Computed values

Compound & Symmetry & Case & Functional & Remark & Result & lab value \\
\hline
rhombohedral ordered Sn0.25Ge0.75 & R3m & - & r2SCAN meta-GGA & - & near-Fermi-level density of states (DOS, window half-width ≈ 0.4 eV) 0.059 states/eV per atom & - \\
W2Mo3AlN6 & P3m1 & neutral Mo vacancy (site 3 of 3), 48-atom cell & GGA-PBEsol & - & near-Fermi-level density of states (DOS, window half-width ≈ 0.4 eV) 0.549 states/eV per atom & - \\
cubic Co & Fm-3m & - & LDA (VWN) & - & near-Fermi-level density of states (DOS, window half-width ≈ 0.4 eV) 1.231 states/eV per atom; spin polarisation near the Fermi level -58.56 %; maximum atom-resolved spin moment 1.646 μ_B & Co (cubic close-packed (fcc), nanocrystalline, Fm-3m): ordered moment = 1.8 μB (film, 21.6 nm, for Co, 300 K, SQUID magnetometry) \\
triclinic Pd3As & P1 & neutral interstitial H atom, 32 atoms per supercell & HSE06 hybrid DFT & - & near-Fermi-level density of states (DOS, window half-width ≈ 0.4 eV) 0.298 states/eV per atom & - \\
anti-rutile Ti2N & - & vanadium-on-Ti substitution, doped with 25% vanadium & GGA-PBEsol & doubtful: the average over energy may be far from the value at the Fermi level itself, and can even change the other way & near-Fermi-level density of states (DOS, window half-width ≈ 0.4 eV) 0.573 states/eV per atom & - \\
lautite (CuAsS) & Pnma & Fe-on-Cu substitution, 1 of 8 replaced & r2SCAN meta-GGA & - & near-Fermi-level density of states (DOS, window half-width ≈ 0.4 eV) 0.096 states/eV per atom; spin polarisation near the Fermi level -25.43 %; net magnetic moment of the simulation cell (spin only) 2.968 μ_B; maximum atom-resolved spin moment 2.728 μ_B & - \\
SnGe4 & C2/m & Sb substituting for Sn, 1 in 6 & HSE06 hybrid DFT & - & near-Fermi-level density of states (DOS, window half-width ≈ 0.4 eV) 0.180 states/eV per atom & - \\
monoclinic Ta4WC2N3 & Cm & - & optPBE-vdW & - & near-Fermi-level density of states (DOS, window half-width ≈ 0.4 eV) 0.330 states/eV per atom & - \\
CdSe & Fm-3m & Nb substituting for Cd, 1 in 16 & vdW-DF-cx & - & near-Fermi-level density of states (DOS, window half-width ≈ 0.4 eV) 0.277 states/eV per atom & - \\
tetragonal Mg3Y4Ir & P4/mmm & neutral vacant Y site (14-fold site), 32 atoms per supercell & HSE06 hybrid DFT & - & near-Fermi-level density of states (DOS, window half-width ≈ 0.4 eV) 0.630 states/eV per atom & - \\
tetragonal Sr2Ni4SnSb3 & P-4m2 & neutral Ni antisite on the Sb site (4-fold site), 30 atoms per supercell & HSE06 hybrid DFT & - & near-Fermi-level density of states (DOS, window half-width ≈ 0.4 eV) 0.462 states/eV per atom & - \\
rhombohedral Hf2Ta2V3C7 & R-3m & - & r2SCAN meta-GGA & - & near-Fermi-level density of states (DOS, window half-width ≈ 0.4 eV) 0.410 states/eV per atom & - \\
hexagonal Sc4InN3 & P63/mmc & neutral Sc antisite on the In site, 48 atoms per supercell & GGA-PBEsol & - & near-Fermi-level density of states (DOS, window half-width ≈ 0.4 eV) 0.386 states/eV per atom & - \\
tetragonal Y4ScS5 & I4/mmm & - & r2SCAN+SOC & - & near-Fermi-level density of states (DOS, window half-width ≈ 0.4 eV) 0.471 states/eV per atom & - \\
hexagonal NbWIr6 & P-6m2 & neutral vacant Ir site (site 1 of 2), 24 atoms per supercell & r2SCAN meta-GGA & - & near-Fermi-level density of states (DOS, window half-width ≈ 0.4 eV) 0.469 states/eV per atom & - \\
tetragonal Mg2MnIr5B2 & P4/mbm & Pd-on-Ir substitution (4-fold site), 1 of 20 replaced & MS1 & not the ground state & near-Fermi-level density of states (DOS, window half-width ≈ 0.4 eV) 0.362 states/eV per atom; spin polarisation near the Fermi level 30.63 %; net magnetic moment of the simulation cell (spin only) 12.59 μ_B; maximum atom-resolved spin moment 3.215 μ_B & - \\
Rh4CuZn3 & I4/mmm & - & r2SCAN meta-GGA & - & near-Fermi-level density of states (DOS, window half-width ≈ 0.4 eV) 1.016 states/eV per atom & - \\
tetragonal TiNb4C4 & I4/m & B-on-C substitution, 1 of 16 replaced & HSE06 hybrid DFT & - & near-Fermi-level density of states (DOS, window half-width ≈ 0.4 eV) 0.303 states/eV per atom & - \\
rhombohedral Bi3Se4 & R-3m & - & r2SCAN+SOC & - & near-Fermi-level density of states (DOS, window half-width ≈ 0.4 eV) 0.325 states/eV per atom & - \\
monoclinic Zr2Ta2MoC5 & Cm & Sn-on-Ta substitution (site 1 of 2), 1 of 6 replaced & HSE06 hybrid DFT & - & near-Fermi-level density of states (DOS, window half-width ≈ 0.4 eV) 0.241 states/eV per atom & - \\
orthorhombic VCoNi3Si7 & Amm2 & - & HSE12s & - & near-Fermi-level density of states (DOS, window half-width ≈ 0.4 eV) 0.239 states/eV per atom & - \\
hexagonal TaIrCo & P63/mmc & Nb-on-Ta substitution, doped with 16.7% niobium & GAM & - & near-Fermi-level density of states (DOS, window half-width ≈ 0.4 eV) 0.721 states/eV per atom & - \\
Sr2Pd4GeAs3 & C222 & Ba substituting for Sr, 1 in 6 & GGA-PBEsol & - & near-Fermi-level density of states (DOS, window half-width ≈ 0.4 eV) 0.519 states/eV per atom & - \\
cubic Nb3Sn & - & Pt-on-Nb substitution, 1 of 24 replaced & SOGGA & - & near-Fermi-level density of states (DOS, window half-width ≈ 0.4 eV) 0.977 states/eV per atom & - \\